{"formula": "NaSrHgBi", "sg": "Amm2", "xc": "r2SCAN+rVV10", "theoretical density [g/cm^3]": 6.56, "energy above the lowest-energy combination of other phases [meV per atom]": 110, "cohesive energy of the solid [eV per atom]": 2.19, "electronic density of states at the Fermi level N(E_F) [per eV per atom]": 0.25}
{"formula": "orthorhombic Cs₂GeICl₃", "sg": "Pnma", "case": "window: 120 400", "xc": "r2SCAN+rVV10", "scattering efficiency S of the strongest band at Raman shifts from 120 to 400 cm⁻¹ [10⁻⁹ per cm and steradian]": 1778.2, "combined scattering efficiency of all Raman peaks from 120 to 400 cm⁻¹ (longitudinal optical phonons omitted) [10⁻⁹ per cm and steradian]": 4154.1, "area of the dominant Raman band in the 120–400 cm⁻¹ window normalised to the whole-spectrum area [%]": 37, "maximum zone-center phonon frequency without the nonanalytic correction [1/cm]": 295}
{"formula": "trigonal PtAuTe₄", "sg": "P3̄m1", "xc": "r2SCAN+rVV10", "theoretical density [g/cm^3]": 9.85, "energy above the lowest-energy combination of other phases [meV per atom]": 17, "cohesive energy of the solid [eV per atom]": 3.56, "electronic density of states at the Fermi level N(E_F) [per eV per atom]": 0.52}
{"formula": "triclinic SrMo₄O₈", "sg": "P1̄", "xc": "DFT-r2SCAN", "incompressibility [GPa]": 108}
{"formula": "tetragonal LiAgAl₂S₄", "sg": "I4̄", "xc": "DFT-r2SCAN", "theoretical density [g/cm^3]": 3.00, "energy above the lowest-energy combination of other phases [meV per atom]": 0, "cohesive energy of the solid [eV per atom]": 4.13}
{"formula": "GeSb12O20", "sg": "I23", "xc": "DFT-HSE06", "average volume per atom [Å³ per atom]": 15.0}
{"formula": "tetragonal magnesium germanium nitride (MgGeN₂)", "sg": "I4̄2d", "xc": "DFT-r2SCAN", "high-frequency dielectric constant ε_∞ (r2SCAN)": 4.71}
{"formula": "orthorhombic calcium metatantalate (CaTa₂O₆)", "sg": "Pmn2₁", "xc": "r2SCANh", "theoretical direct band gap [eV]": 4.09, "bandgap calculated with spin–orbit coupling (SOC) [eV]": 3.93, "theoretical density [g/cm^3]": 7.16, "energy above the lowest-energy combination of other phases [meV per atom]": 69, "experiment": "CaTa2O6 (phase not stated): band gap = 4.0 eV"}
{"formula": "rhombohedral magnesium polonide (MgPo)", "sg": "R3̄m", "xc": "DFT-r2SCAN", "E_f [eV per atom]": -0.72}
{"formula": "monoclinic NaFePdO₄", "sg": "P2/m", "xc": "r2SCAN+U", "G [GPa]": 49, "elastic modulus [GPa]": 122}
{"formula": "tetragonal ordered Mg₀.₈Zn₀.₂S", "sg": "I4̄m2", "case": "temperature: 300, grain: 20", "xc": "Boltzmann equation in PET-MAD, on a structure that the potential relaxed and DFT didn't", "orientationally averaged lattice thermal conductivity κ_lat with grain-boundary scattering (d = 20 nm, T = 300 K, ML potential, BTE) [W/(m K)]": 5.28}
{"formula": "monoclinic SmAcBe₂O₅", "sg": "P2₁/c", "xc": "DFT-r2SCAN", "theoretical density [g/cm^3]": 7.59, "energy above the lowest-energy combination of other phases [meV per atom]": 29}
{"formula": "tetragonal germanium disulphide (GeS₂)", "sg": "I4̄2d", "xc": "DFT-r2SCAN", "lattice thermal conductivity along the most conductive direction at 300 K (BTE, r2SCAN) [W/(m K)]": 8.99}
{"formula": "RbGaTe2", "sg": "C2/c", "xc": "DFT-r2SCAN", "high-frequency dielectric constant ε_∞ (r2SCAN)": 5.49}
{"formula": "orthorhombic Cu₆₄O", "sg": "Amm2", "xc": "DFT-r2SCAN", "second-highest principal plasma energy divided by the highest": 0.99, "integrated solar absorptance A_sol of an optically flat surface [%]": 21, "daylight transmittance at a film thickness of 10 nm [%]": 37, "plasmonic figure of merit −ε′/ε″ at 633 nm": 1.10, "reflectivity at 633 nm [%]": 70, "absolute reflectance anisotropy between polarizations at 633 nm [points]": 0}
{"formula": "orthorhombic aluminium oxide (Al₂O₃)", "sg": "Pnma", "xc": "DFT-HSE06", "theoretical direct band gap [eV]": 6.88, "theoretical density [g/cm^3]": 3.63, "energy above the lowest-energy combination of other phases [meV per atom]": 23, "experiment": "Al2O3 (R-3c): band gap = 9.57 eV (at an unstated temperature, by vacuum ultraviolet spectroscopy); Al2O3 (hexagonal, R-3c): density = 3.95 g/cm³"}
{"formula": "Ruddlesden–Popper SRO327(0 1 0) surface", "sg": "Ccce", "xc": "DFT-r2SCAN", "surface energy σ [J m-2]": 0.70}
{"formula": "cubic TiPtPb(3 1 1) surface", "sg": "F4̄3m", "xc": "DFT-r2SCAN", "remark": "may be polar", "surface energy σ [J m-2]": 1.58}
{"formula": "trigonal TaW₂", "sg": "P3̄m1", "xc": "DFT-r2SCAN", "E_f [eV per atom]": -0.09}
{"formula": "Mn3ScO6", "sg": "Ia-3", "xc": "DFT-HSE06", "theoretical direct band gap [eV]": 3.14}
{"formula": "hexagonal Pr₂₃Ru₇Tl₄", "sg": "P6₃mc", "xc": "DFT-r2SCAN", "remark": "4f moments left out", "maximum local magnetic moment [μ_B]": 0.04, "spontaneous magnetization [T]": 0.01, "abs((N_↑ − N_↓)/(N_↑ + N_↓)) at E_F [%]": 0.00}
{"formula": "Y2Bi5Ga2O11", "sg": "Aem2", "xc": "DFT-r2SCAN", "E_f [eV per atom]": -1.93}
{"formula": "BeTe", "sg": "F-43m", "xc": "strained cells' levels (r2SCAN, without spin-orbit coupling)", "hole deformation potential [eV]": 2.1}
{"formula": "Sr2LaBiAlO4", "sg": "P4/nmm", "xc": "DFT-r2SCAN", "theoretical density [g/cm^3]": 6.33, "energy above the lowest-energy combination of other phases [meV per atom]": 50, "cohesive energy of the solid [eV per atom]": 5.61, "electronic density of states at the Fermi level N(E_F) [per eV per atom]": 0.07}
{"formula": "orthorhombic TiSnO₄", "sg": "Cmmm", "xc": "DFT-r2SCAN", "average volume per atom [Å³ per atom]": 11.2}
{"formula": "hexagonal MoOs₃B₄", "sg": "P6̄m2", "xc": "time-dependent r2SCAN", "energy of the dominant peak in the electron energy-loss spectrum from time-dependent DFT [eV]": 28.3}
{"formula": "rhombohedral Ca₂Mg₂Cu₃Zn₁₂(101̄1) surface", "sg": "R3̄m", "xc": "DFT-r2SCAN", "vacuum work function [eV]": 3.70}
{"formula": "tetragonal KTlRe₂O₈", "sg": "I4̄", "xc": "DFT-r2SCAN", "incompressibility [GPa]": 25}
{"formula": "RbBa3Ca12Nb16O48", "sg": "Pm", "xc": "DFT-r2SCAN", "G [GPa]": 85, "elastic modulus [GPa]": 220}
{"formula": "monoclinic dysprosium disulfide (DyS₂)", "sg": "P2₁/c", "case": "(1 1 2̄) surface", "xc": "r2SCAN+rVV10", "surface energy σ [J m-2]": 0.83}
{"formula": "hexagonal AlZr₃N₂", "sg": "P6₃/mmc", "xc": "DFT-r2SCAN", "G [GPa]": 123, "elastic modulus [GPa]": 300}
{"formula": "KCdCl3", "sg": "Pnma", "xc": "r2SCAN+rVV10", "incompressibility [GPa]": 27}